{"compound": "rhombohedral perovskite KNbO₃", "system": "ε_[1-100] = +0.75%, uniaxial", "method": "PET-OMat-S (machine-learned potential)", "remark": "doubtful: the cells may differ in a second way, such as a distortion that only some of them made, so their differences needn't come from the stated change", "volume [Å³/atom]": 14, "experiment": "unstrained KNbO3 (P4mm): volume = 12.98 Å³/atom (diffraction)"}
{"compound": "potassium thallium lead iodide KTlPbI₄", "space_group": "Cm", "method": "PBEsol", "bulk modulus [GPa]": 12}
{"compound": "cubic Na₃Sb", "method": "PBEsol on HSE06 bands + SOC", "electron mobility at 300 K (mean over directions) [cm²/(V s)]": 749.0, "electron mobility at 300 K (in the strained plane, on average) [cm²/(V s)]": 749.0, "electron mobility at 300 K (normal to the strained plane) [cm²/(V s)]": 749.0, "hole mobility at 300 K (mean over directions) [cm²/(V s)]": 22.69, "hole mobility at 300 K (in the strained plane, on average) [cm²/(V s)]": 22.69, "hole mobility at 300 K (normal to the strained plane) [cm²/(V s)]": 22.69}
{"compound": "As₂Mg₂PSbSi₂", "space_group": "C2", "method": "r2SCAN+rVV10", "formation energy [eV/atom]": -0.3}
{"compound": "calcium titanium fluoride CaTiF₆", "space_group": "C2/m", "method": "HSE06", "volume [Å³/atom]": 18, "experiment": "CaTiF6 (R-3m): volume = 16.99 Å³/atom (diffraction)"}
{"compound": "AlB₂Fe₂ MAB phase", "method": "OFR2", "magnetic moment [μB/atom]": 0.5, "experiment": "net moment = 0.48 μB/atom (at 2 K, by magnetometry, on a single crystal)"}
{"compound": "MgSnSbBi", "space_group": "R3m", "method": "r2SCAN", "density [g/cm³]": 5.452, "mean distance to the nearest neighbour [Å]": 2.830, "lattice constant a [Å]": 4.704, "lattice constant c [Å]": 22.60, "mean distance from the Mg site to its 4 nearest neighbours [Å]": 2.812}
{"compound": "yttrium gold germanide YAu₃Ge", "space_group": "P4mm", "method": "WC", "density of states within about 0.2 eV of the Fermi level [states/eV per atom]": 0.445}
{"compound": "barium zinc oxide BaZnO₂", "space_group": "Cmcm", "method": "PBEsol", "lowest optical phonon at the zone centre (negative if imaginary) [cm⁻¹]": 75.35, "mean lattice thermal conductivity at 300 K [W/(m K)]": 4.133, "mean lattice thermal conductivity at 300 K with a single isotope of each element [W/(m K)]": 4.155}
{"compound": "Zr-Au-Ag compound Zr₂AuAg", "space_group": "Pmmm", "method": "PBEsol", "resistivity at 300 K [μΩ cm]": 22}
{"compound": "InGa2P2As", "space_group": "I-4m2", "system": "at 1.5 GPa", "method": "DD-RSH-CAM", "calculated band gap [eV]": 1.6}
{"compound": "barium nickel oxide BaNiO₂", "space_group": "Cmcm", "system": "+1.2% shear, axes [001] and [010]", "method": "PBEsol", "remark": "without LO-TO splitting", "highest zone-center phonon [cm-1]": 597}
{"compound": "rubidium indium sulfide RbInS₂", "space_group": "I-4m2", "method": "r2SCAN", "density [g/cm³]": 3.975, "mean distance to the nearest neighbour [Å]": 2.730, "lattice constant a [Å]": 3.928, "lattice constant c [Å]": 14.32, "mean distance from the Rb site to its 8 nearest neighbours [Å]": 3.453}
{"compound": "sodium calcium lanthanum fluoride NaCaLaF₆", "space_group": "P3", "method": "DD-RSH-CAM", "calculated band gap [eV]": 13.5}
{"compound": "PdNi2Al", "space_group": "P4/mmm", "system": "-1.5% uniaxial strain along [001], other dimensions held", "method": "r2SCAN", "remark": "without LO-TO splitting", "highest zone-center phonon [cm-1]": 315}
{"compound": "hafnium tantalum selenide HfTaSe₄", "space_group": "C2/m", "method": "r2SCAN+D3(BJ)", "density of states within about 0.4 eV of the Fermi level [states/eV per atom]": 0.339}
{"compound": "GeC", "space_group": "P-6m2", "method": "r2SCAN", "volume [Å³/atom]": 12}
{"compound": "GaAlSeS", "space_group": "P3m1", "method": "HSE06+D3", "lattice constant a [Å]": 3.668, "lattice constant c [Å]": 8.108, "density [g/cm³]": 3.652, "mean distance to the nearest neighbour [Å]": 2.384, "mean distance from Ga to its 4 nearest neighbours [Å]": 2.451}
{"compound": "cadmium selenide CdSe", "space_group": "P4₂/mnm", "method": "WC", "volume [Å³/atom]": 30, "experiment": "CdSe (P63mc): volume = 28.05 Å³/atom (diffraction)"}
{"compound": "rock-salt BaTe", "space_group": "Fm-3m", "system": "under biaxial strain of +3% in the (110) plane", "method": "rev-vdW-DF2", "lowest optical phonon at the zone centre (negative if imaginary) [cm⁻¹]": 75.22}
{"compound": "Zn4SiGeO8", "space_group": "F-43m", "method": "rigid-ion Morse (force field)", "bulk modulus [GPa]": 188}
{"compound": "SnSiGe2", "space_group": "P3m1", "method": "r2SCAN0", "remark": "doubtful", "calculated smallest direct gap [eV]": 0.830}
{"compound": "HfIrPtNi", "space_group": "Pmmm", "method": "PBEsol", "lowest optical phonon at the zone centre (negative if imaginary) [cm⁻¹]": 120.0}
{"compound": "Ba-Pd-Zn compound BaPdZn₂", "space_group": "R-3m", "method": "MACE-MPA-0 (machine-learned potential)", "lowest optical phonon at the zone centre (negative if imaginary) [cm⁻¹]": 28.19}